Calculated properties

compound	space group	theory	remark	top zone-centre optical mode [cm⁻¹]	measured
In2AlNP2	P3m1	PET-OMat-S (machine-learned potential)	without LO-TO splitting	482	-
TiSiO4	Cmmm	DFT-PBEsol	without LO-TO splitting	849	-
TaWMoP3	Amm2	DFT-PBEsol	without LO-TO splitting	433	-
NaTlGeF6	F-43m	PET-MAD-S 1.6 (machine-learned potential)	without LO-TO splitting	602	-
InGaNAs	P3m1	DFT-PBEsol	without LO-TO splitting	534	-
TeSe5	C2	DFT-PBEsol	without LO-TO splitting	205	-
Sb2SeTe2	C2/m	PET-MAD-S 1.6+D3(BJ) (machine-learned potential)	without LO-TO splitting	191	Sb2SeTe2 (rhombohedral tetradymite-type, R-3m): highest zone-centre phonon 168 cm⁻¹ (300 K, polarised micro-Raman)
In3PSb2	P3m1	DFT-PBEsol	without LO-TO splitting	291	-
HfZrCO	R3m	DFT-PBEsol	without LO-TO splitting	658	-
CoCu3	R-3m	MACE-MPA-0 (machine-learned potential)	without LO-TO splitting	238	-
ZnSnO3	C2/m	SevenNet-0 (machine-learned potential)	without LO-TO splitting	631	-
ZrTiP2Cl2	Pm	rVV10	without LO-TO splitting	366	-
HgZn4Se3Te2	R3m	Stillinger-Weber (force field)	without LO-TO splitting	322	-
ordered InTe0.5Se0.5	R3m	PBE+D3(BJ)	without LO-TO splitting	209	-
GaBAsSb	R3m	PET-MAD-S 1.6 (machine-learned potential)	without LO-TO splitting	615	-
RuRhAl2	P4/mmm	DFT-PBE	without LO-TO splitting	382	-
ordered Ta0.2Nb0.8N	I4/m	DFT-PBEsol	without LO-TO splitting	644	-
FeCo2Pd	P4mm	EAM (force field)	without LO-TO splitting	291	-
Hf5C2N3	I4/mmm	PET-MAD-S 1.6 (machine-learned potential)	without LO-TO splitting	557	-
InGaAlN3	P3m1	DFT-PBE	without LO-TO splitting	739	-
Mo3Ag2	C2/m	DFT-PBEsol	without LO-TO splitting	211	-
PdNiSi2	P21/m	MACE-MPA-0 (machine-learned potential)	without LO-TO splitting	352	-
Rh2CoNi2Al5	C2/m	PET-OMat-S (machine-learned potential)	without LO-TO splitting	358	-
ordered Ta0.5Nb0.5P	Cm	DFT-PBE	without LO-TO splitting	417	-